{"compound": "NiAs-type SnCu", "system": "at 6 GPa", "expt.": "SnCu (P63/mmc) at ambient pressure: volume 19.33 Å³/atom (diffraction)", "method": "LDA", "volume [Å³/atom]": 16.9}
{"compound": "Al2NP", "space_group": "R-3m", "method": "PBE", "volume [Å³/atom]": 12.1}
{"compound": "Ta2VN3", "space_group": "P-6m2", "method": "PET-OMAD-S (machine-learned potential)", "volume [Å³/atom]": 10.0}
{"compound": "Cu", "space_group": "Fm-3m", "expt.": "volume 11.49 Å³/atom (180 K, diffraction)", "method": "r²SCAN", "volume [Å³/atom]": 11.4}
{"compound": "NiSi3P4", "space_group": "I-42m", "system": "(001) biaxial strain, ε = -3%", "expt.": "unstrained NiSi3P4 (I-42m): volume 17.22 Å³/atom (diffraction)", "method": "PET-OMat-S+D3(BJ) (machine-learned potential)", "volume [Å³/atom]": 16.6}
{"compound": "antifluorite Na2S", "space_group": "Fm-3m", "expt.": "volume 23.39 Å³/atom (diffraction)", "method": "PBE", "volume [Å³/atom]": 23.7}
{"compound": "ordered Mg2Sn0.75Ge0.25", "space_group": "Pm-3m", "method": "revPBE", "volume [Å³/atom]": 26.0}
{"compound": "cubic strontium chloride", "expt.": "volume 28.23 Å³/atom (diffraction)", "method": "PBEsol", "volume [Å³/atom]": 27.5}
{"compound": "Ga2AlAs3", "space_group": "P3m1", "method": "LDA", "volume [Å³/atom]": 22.3}
{"compound": "Ag (silver)", "space_group": "Fm-3m", "expt.": "volume 17.06 Å³/atom (diffraction)", "method": "PBEsol", "volume [Å³/atom]": 16.6}
{"compound": "CaZn2Sb2", "space_group": "P-3m1", "system": "(0001) biaxial strain, ε = -1.5%", "expt.": "unstrained CaZn2Sb2 (P-3m1): volume 25.50 Å³/atom (diffraction)", "method": "r²SCAN", "volume [Å³/atom]": 25.0}
{"compound": "ScAl2Rh", "space_group": "P4/mmm", "method": "PET-OMAD-S (machine-learned potential)", "volume [Å³/atom]": 15.7}
{"compound": "gamma titanium aluminide", "system": "at 2 GPa", "method": "r²SCAN", "volume [Å³/atom]": 15.8}
{"compound": "ordered GaAs0.25P0.75", "space_group": "P-43m", "method": "PBEsol", "volume [Å³/atom]": 20.7}
{"compound": "cristobalite-type boron arsenate", "expt.": "volume 11.26 Å³/atom (diffraction)", "method": "PET-OMAD-S (machine-learned potential)", "volume [Å³/atom]": 11.6}
{"compound": "hexagonal close-packed titanium", "system": "(0001) biaxial strain, ε = +3%", "expt.": "unstrained Ti (P63/mmc): volume 17.66 Å³/atom (diffraction)", "method": "PBEsol", "volume [Å³/atom]": 17.3}
{"compound": "MAX-phase Ti2AlN", "system": "(0001) biaxial strain, ε = -1.2%", "method": "WC", "volume [Å³/atom]": 12.7}
{"compound": "B1 tantalum carbide", "system": "at 5 GPa", "expt.": "TaC (Fm-3m) at ambient pressure: volume 11.04 Å³/atom (diffraction)", "method": "PBE", "volume [Å³/atom]": 10.9}
{"compound": "wurtzite cadmium telluride", "space_group": "P63mc", "system": "at 3 GPa", "expt.": "CdTe (F-43m) at ambient pressure: volume 34.01 Å³/atom (diffraction)", "method": "LDA", "volume [Å³/atom]": 30.8}
{"compound": "HfZrCSi", "space_group": "P4/mmm", "method": "r²SCAN", "volume [Å³/atom]": 16.1}
{"compound": "Ca2AsBr", "space_group": "R-3m", "method": "PET-OMAD-S (machine-learned potential)", "volume [Å³/atom]": 27.3}
{"compound": "LiH", "space_group": "Fm-3m", "system": "at 10 GPa", "expt.": "LiH (Fm-3m) at ambient pressure: volume 8.45 Å³/atom (diffraction)", "method": "PBEsol", "volume [Å³/atom]": 6.5}
{"compound": "BeZnSe2", "space_group": "P3m1", "method": "PBEsol", "volume [Å³/atom]": 19.6}
{"compound": "β-LiAl", "space_group": "Fd-3m", "system": "+3% uniaxial strain along [111]", "method": "PW91", "volume [Å³/atom]": 16.5}